Calculated properties

HSE06@PBE predicts that monoclinic InGa5P3As3 in Pm, no. 6 (-1.5% strain applied along the [100] axis) has a theoretical minimum vertical band gap of 1.615 eV.
GLLB-SC predicts that PbCl2-type tin dichloride (+3% equibiaxial strain in (100)) has a theoretical minimum vertical band gap of 5.232 eV. Experiment gives unstrained SnCl2 (Pnma) a band gap of 3.9 eV.
HSE06 gives monoclinic GeSi3O8 in C2, no. 5 a theoretical minimum vertical band gap of 6.742 eV.
PBEsol predicts that Ba3ZrTi2O9 in Pmm2 (-2.4% uniaxial strain along [010], other dimensions held) has a theoretical minimum vertical band gap of 2.553 eV.
HSE06+D4 predicts that delafossite silver indium oxide has a theoretical minimum vertical band gap of 2.577 eV. Measurements on it find a smallest direct gap of 3.0 eV (3-layer polytype, powder, diffuse reflectance).
MS2 gives orthorhombic Ge7Si in Pmm2, no. 25 a theoretical minimum vertical band gap of 0.822 eV.
PBE0 predicts that rhombohedral BaTiO3 in R3m has a theoretical minimum vertical band gap of 5.222 eV. As measured, BaTiO3 (tetragonal, P4mm) has a smallest direct gap of 3.13 eV (single crystal, 298 K, from k^2 extrapolation, optical absorption edge).
PBEsol predicts that monoclinic InAl3N4 in Cm, no. 8 (-1.5% strain applied along the [010] axis) has a theoretical minimum vertical band gap of 2.138 eV.
SCAN predicts that orthorhombic SiGe in Ama2, no. 40 (+0.8% strain applied along the [100] axis) has a theoretical minimum vertical band gap of 0.657 eV.
PBE predicts that Cd3ZnS2Se2 in Pm (+2.4% biaxial strain in the (001) plane) has a theoretical minimum vertical band gap of 0.778 eV.
r²SCAN gives a nanosheet of GST-124 a theoretical minimum vertical band gap of 0.607 eV.
HSE06@PBE predicts that monoclinic Mg2Cd2Te3Se in C2, no. 5 ((001) biaxial strain, ε∥ = -1.5%, ε⊥ = 0) has a theoretical minimum vertical band gap of 2.278 eV.
HSE06 gives CsRbHfI6 in F-43m a theoretical minimum vertical band gap of 2.984 eV.
GW (G₀W₀@PBE) gives zinc-blende carborundum (-2% equibiaxial strain in (111)) a theoretical minimum vertical band gap of 5.468 eV. Experiment gives unstrained SiC (3C, F-43m) a smallest direct gap of 6.0 eV (298 K).
HSE06@PBE gives a nanosheet of WMoS2Te2 (+1% in-plane biaxial strain) a theoretical minimum vertical band gap of 1.554 eV.
HSE06@PBE predicts that monoclinic SnSi5 in C2/m, no. 12 (+3% equibiaxial strain in (100)) has a theoretical minimum vertical band gap of 0.948 eV.
PBE0@PBE predicts that monoclinic Ba2TeSeO6 in Pm, no. 6 has a theoretical minimum vertical band gap of 5.190 eV.
PBE predicts that rhombohedral Mg2SnSiO6 in R3, no. 146 has a theoretical minimum vertical band gap of 3.472 eV.
rev-vdW-DF2 predicts that LiH in Fm-3m (+1% biaxial strain in the (001) plane) has a theoretical minimum vertical band gap of 3.101 eV.
LDA predicts that CaHfO2F2 in R3m (-2.4% uniaxial strain along [11-20], other dimensions held) has a theoretical minimum vertical band gap of 5.613 eV.
PBE+SOC gives cubic mercury(II) sulfate in F-43m, no. 216 (under 2 GPa) a theoretical minimum vertical band gap of 2.349 eV.
PBE0@PBE predicts that MgGeO3 in P4mm (at 0.5 GPa) has a theoretical minimum vertical band gap of 4.820 eV. As measured, MgGeO3 (Pbca) at ambient pressure has an optical gap of 5.68 eV (polycrystal, 295 K, diffuse reflectance).
GW (G₀W₀@PBE) gives KNa2AuO2 in I4mm (remark: doubtful: the step to a band edge, which was taken from another method's bands, may not hold here) a theoretical minimum vertical band gap of 4.022 eV.
PBE gives monoclinic hafnium zirconate in Pc, no. 7 a theoretical minimum vertical band gap of 4.226 eV.
HSE06@PBE gives monoclinic NaYC2O6 in C2, no. 5 (-1.6% strain applied along the [100] axis) a theoretical minimum vertical band gap of 6.856 eV.
HSE06 predicts that orthorhombic HfGe3O8 in Immm, no. 71 (constrained to the HfTi3O8 lattice) has a theoretical minimum vertical band gap of 2.579 eV.
HSE06@PBE gives WMoTe4 in P-3m1 (+1.6% biaxial strain in the (0001) plane) a theoretical minimum vertical band gap of 1.313 eV.
PBEsol predicts that trigonal InAlN2 in P3m1, no. 156 has a theoretical minimum vertical band gap of 0.811 eV. Experimentally, Al0.5In0.5N (alloy, wurtzite, P63mc) has an optical gap of 2.56 eV (film, sputtered on sapphire, degenerate n-type 10^20-10^21 cm-3, Burstein-Moss shifted).
AM05 predicts that tetragonal In2GaBAs4 in I-4, no. 82 (-2% equibiaxial strain in (100)) has a theoretical minimum vertical band gap of 0.636 eV.
PBE0@PBE predicts that trigonal SrAs2O6 in P-31m, no. 162 (under 4 GPa) has a theoretical minimum vertical band gap of 6.880 eV.
r2SCAN0 gives Cu4In3GaO8 in P2/m (at 12 GPa) a theoretical minimum vertical band gap of 3.201 eV.
HSE06 gives monoclinic lutetium disilicate in P21/m, no. 11 a theoretical minimum vertical band gap of 6.996 eV. In the lab, Lu2Si2O7 (C2/m) shows an optical gap of 7.15 eV (10 K, exciton peak in synchrotron VUV luminescence excitation).